First-principles data

At the DFT-HSE06 level, a sheet of BiSb2GaTe6 in P1 (1 layer) (remark: doubtful: this k-mesh is coarse for a metal) shows an ionization potential of 5.51 eV.
At the DFT-HSE06 level, the (11-20) surface of CdS in R3m (6.2 Å film) shows an ionization potential of 6.58 eV. When CdS (P63mc) is measured, the ionisation energy is 7.26 eV (photoemission).
According to BEEF-vdW, a Ga3AlP2Sb2(11-20) slab in R3m, No. 160 (8.2 Å thick) has an ionization potential of 5.19 eV.
According to DFT-HSE06, a Ge6SiC(010) slab in Cm, No. 8 (9.4 Å thick) has an ionization potential of 4.83 eV.
At the r²SCAN+D3(BJ) level, an ultrathin sheet of TiSn4S8Se2 in C2/m, No. 12 (1L) shows an ionization potential of 6.38 eV.
At the r²SCAN+rVV10 level, an ultrathin sheet of PtS2 (platinum(IV) sulfide) in Pbca, No. 61 (1L) shows an ionization potential of 5.87 eV.
At the DFT-r2SCAN level, the (010) face of strontium hafnium lead oxide (Sr2HfPbO6) in P21/c, No. 14 (5.9 Å thick) shows an ionization potential of 5.34 eV.
According to HISS, the (001) surface of scheelite-type ScVO4 in I41/a (7.9 Å film) has an ionization potential of 9.60 eV.